r2SCAN+D4 gives LiSr2O6I [#148] (remark: doubtful) an orientationally averaged effective hole mass (harmonic average) of 1.940 m_0.
In the lab, Sc2S3 (Fddd) shows a formation enthalpy of -1171.5 kJ/mol (298 K). PET-OMAD-S (machine-learned potential) predicts that Sc2S3 [C2/c] has an enthalpy of formation of -1.96 eV/atom.
GGA-PBEsol gives Sr2MnSO6 [#225] (remark: not the ground state) a Debye temperature from elastic constants of 580.2 K.
MACE-MPA-0 (machine-learned potential) predicts that CuPSe [#31] has a lowest Γ-point phonon frequency excluding acoustic modes (imaginary reported as negative) of 75.48 cm⁻¹.
r2SCAN+rVV10 gives Ge2SSeTe2 [#6] a lowest Γ-point phonon frequency excluding acoustic modes (imaginary reported as negative) of 42.65 cm⁻¹.
r²SCAN gives AlB2-type HfB2 [#191] (remark: without LO-TO splitting) a highest optical phonon frequency at Γ of 816 cm⁻¹.
PET-MAD-S 1.6 (machine-learned potential) predicts that Fr2BaCl4 [#139] has a lowest Γ-point phonon frequency excluding acoustic modes (imaginary reported as negative) of -33.39 cm⁻¹.
PBE0 predicts that CsNaMg2As2 [#99] has a lowest Γ-point phonon frequency excluding acoustic modes (imaginary reported as negative) of 58.05 cm⁻¹.
HSE gives Sb4GaP4As [#44] (on the lattice of In4GaP4As) a calculated bandgap energy of 0.00 eV.
MACE-MPA-0 (machine-learned potential) predicts that GaAl3N2P2 [#156] (+4.5% biaxial strain in the (0001) plane, other dimensions held) has an E(ε) − E(0) of 38.77 meV per atom and a mean in-plane stress (negative in compression) of 8.227 GPa.
rev-vdW-DF2 gives YZrIn2 [#225] a lowest Γ-point phonon frequency excluding acoustic modes (imaginary reported as negative) of 119.2 cm⁻¹.
In the lab, unstrained EuAgSeF (P4/nmm) shows a volume of 19.89 Å³/atom (293 K, diffraction). HSE predicts that EuAgSeF [#129] (+2% uniaxial strain along [110]) has a volume of 20.4 Å3/atom.
r²SCAN predicts that HfTaNb4N6 [#187] has a ρ of 10.46 g/cm³, a nearest-neighbor distance averaged over all atoms of 2.208 Å, an a of 2.989 Å, a c lattice constant of 16.73 Å and an average nearest-neighbor distance at the 6-coordinate Hf site of 2.246 Å.
HSE gives ScInS3 [#11] (on the lattice of ScInSe3) a calculated smallest valence-to-conduction band gap at the same k-point of 2.787 eV.
HISS predicts that SrPdAl3 [#107] (+2.25% shear strain between [001] and [110]) has a density of states N(E) averaged over approximately EF ± 0.2 eV of 0.332 states/eV per atom, an E(ε) − E(0) of 0.932 meV per atom and a stress in shear of 0.766 GPa.
TM gives InGaNBi [#6] (remark: doubtful: it includes the strain energy of another functional's geometry) an enthalpy of formation of 0.05 eV/atom.
r2SCAN+D4 predicts that AgBrCl [#11] (+2% uniaxial strain along [010], other dimensions held) has a density of states N(E) averaged over approximately EF ± 0.2 eV of 0.757 states/eV per atom.
GGA-PBEsol predicts that Y3IrAg2 [#164] has a bulk modulus B of 97 GPa.
GGA-PBEsol gives MoAs [#187] (-2% uniaxial strain along [0001]) a bulk resistivity at room temperature of 13.0 μΩ cm.
Experimentally, PdZn (P4/mmm) has a volume of 14.06 Å³/atom (diffraction). HSE gives PdZn [P213] a volume of 14.6 Å3/atom.
GGA-PBEsol predicts that Mg3Y2Hf [#123] has an enthalpy of formation of 0.03 eV/atom.
r2SCAN+D3(BJ) gives 1T-TiS2 (+1.2% shear strain between [1-100] and [11-20]) a nearest-neighbor distance averaged over all atoms of 2.410 Å, a minimum distance from S to its nearest neighbors of 2.410 Å and a longest S bond length in the first coordination shell of 2.421 Å.
HSE predicts that Mg3ZnO4 [#187] has a calculated smallest valence-to-conduction band gap at the same k-point of 4.492 eV.
BEEF-vdW predicts that V10CoNi [#12] has an enthalpy of formation of -0.07 eV/atom.
vdW-DF predicts that Pb2IrRhN2 [#47] has a volume of 20.0 Å3/atom.
PET-OMAD-S (machine-learned potential) predicts that Y2ZnSb4 [P-4m2] has a lowest Γ-point phonon frequency excluding acoustic modes (imaginary reported as negative) of 62.19 cm⁻¹.
PET-OMat-S (machine-learned potential) predicts that GaAl3PAs3 [Amm2] has a volume of 22.9 Å3/atom.
HSE gives Zr2TiMoN4 [I4/mmm] (remark: doubtful: it includes the strain energy of another functional's geometry) an enthalpy of formation of -1.35 eV/atom.
PET-OMat-S (machine-learned potential) gives In2Al3N2Sb3 [R3m] a C11 of -213.3 GPa, a C12 of 300.8 GPa, a C13 of 49.09 GPa, a C33 of 117.5 GPa and a C44 of 11.79 GPa.
Measurements on PbFeO3 (charge-ordered orthorhombic perovskite superstructure, Cmcm) find an ordered moment of 3.8 μB (for Fe, 2 K, neutron powder diffraction). DFT-LDA gives PbFeO3 [Pm-3m] a density of states N(E) averaged over approximately EF ± 0.2 eV of 0.337 states/eV per atom, a spin polarization near EF of 3.17 % and a highest spin moment of any atom of 2.668 Bohr magnetons.
HSE predicts that IrPt3Rh4 [#166] (at 3 GPa) has a lowest Γ-point phonon frequency excluding acoustic modes (imaginary reported as negative) of 110.5 cm⁻¹.
HSE gives La2TaNbS8 [C2] an electron effective mass m* of 0.52 m_0.